Within r2SCAN, tetragonal Bi2ThO4Te [P4/mmm, No. 123] is found to have an E_form of -2.14 eV per atom.
K4CuO2I [Ama2] was studied in r2SCAN, where its cell volume per atom equals 27.9 A^3/atom.
Cr3Si-type Nb3Al was studied in time-dependent LDA, where its TDDFT principal electron energy-loss peak position equals 19.4 eV.
Within r2SCAN, tetragonal CaLuPd2 [P4/mmm, No. 123] is found to have an E_form of -0.83 eV per atom.
Within r2SCAN, orthorhombic SrCa3Sb2O [Imm2, No. 44] is found to have an E_form of -1.79 eV per atom.
tetragonal BiPaO4 [I41/amd, No. 141] was studied in r2SCAN, where its cell volume per atom equals 13.7 A^3/atom.
Within r2SCAN, zinc-blende BeSe [F-43m, No. 216] is found to have a calculated E_gap of 3.12 eV. As measured, it has a band gap of 4.3 eV (adamantine, 300 K).
orthorhombic Tl3VO4 [Imm2, No. 44] was studied in r2SCAN, where its maximum eigenvalue of the hole effective-mass tensor equals 1.78 m₀, its splitting between the top two valence bands at the VBM equals 1.31 eV, its smallest vertical gap to the next band up among states near the conduction band edge equals 0.28 eV, its minimum VB1–VB2 splitting over states near the VBM equals 1.03 eV, its energy separation between the CBM and the opposite-spin conduction band edge equals 0.00 eV and its splitting between the spin-up and spin-down valence band maxima equals 0.00 eV.
orthorhombic BPS4 [I222, No. 23] was studied in r2SCAN+rVV10, where its cell volume per atom equals 21.7 A^3/atom. Experiment gives it a volume of 22.15 Å³/atom (diffraction).
Within r2SCAN, TiBeC [P63/mmc] is found to have a crystallographic density Dx of 4.42 g/cm3, a cohesive energy per atom of 5.99 eV per atom and a density of states at the Fermi energy of 0.148 per eV per atom.
Within r2SCAN, orthorhombic HoPd5Ge3 [Amm2, No. 38] is found to have an E_form of -0.65 eV per atom.
Hf2SiAsTe2 [P-4m2] was studied in PBEsol, where its electron-phonon resistivity at 300 K equals 16.0 μΩ cm.
trigonal Tl2Sb2S [P31m, No. 157] was studied in r2SCAN+rVV10, where its min. optical phonon freq. (Γ point) equals -7 cm⁻¹ and its top of the phonon spectrum at Γ with the LO–TO correction applied equals 223 cm⁻¹.
tetragonal LiSr2Mg7P2 [P4/nmm, No. 129] (wavelength: 532, thickness: 10) was studied in PBEsol, from the optical spectrum, where its Drude plasma frequency equals 4.00 eV.
Within r2SCAN, orthorhombic RbBiMo2O8 [Pccm, No. 49] is found to have a magnetization M of 0.00 μB per atom.
rhombohedral BaCo6Ni6B6 [R-3m, No. 166] was studied in r2SCAN, where its magnetization M equals 0.20 μB per atom.
Within r2SCAN with independent particles and HSE06's gap, RbCuTiTe3 [C2221] is found to have a photovoltaic efficiency limit for an absorber thickness of 50 nm of 16.3 %.
tetragonal SrTiN2 [P4/nmm, No. 129] was studied in PET-OMAD, Reuss's bound at 300 K (on a structure that the potential relaxed and DFT didn't), where its KR (300 K, MLIP) equals 122 GPa.
Within r2SCAN, tetragonal LuRe2Si2 [I4/mmm, No. 139] is found to have a width of the photon-energy interval showing hyperbolic behaviour of 0.00 eV, a chroma in the L*a*b* color space of 8, a lightness in CIE L*a*b* colour space of 74, an a* of 6, a colour coordinate b* of 5 and a lowest plasma energy ħω_p over all polarisations of 5.02 eV.
rhombohedral Sr2AsCl [R-3m, No. 166] was studied in r2SCAN, where its E_form equals -1.97 eV per atom.
Within r2SCAN, orthorhombic SrZnSiSe4 [Ama2, No. 40] is found to have an E_form of -1.17 eV per atom.
trigonal SnSbBr [P3m1, No. 156] was studied in r2SCAN+rVV10 with independent particles and r2SCAN+rVV10's gap, where absorption reaches 1 per μm (remark: by direct transitions alone, 0.20 eV above the indirect gap), where its E(α = 1 μm⁻¹) equals 1.37 eV.
CuBeGaTe3 [C2221] was studied in HSE06, where its cell volume per atom equals 25.8 A^3/atom.
Within r2SCAN+rVV10, cubic LiSr2CuH6 [Fm-3m, No. 225] is found to have a crystallographic density Dx of 3.93 g/cm3, a signed distance to the hull of all other phases (positive above) of 28 meV atom⁻¹ and a cohesive energy per atom of 2.87 eV per atom.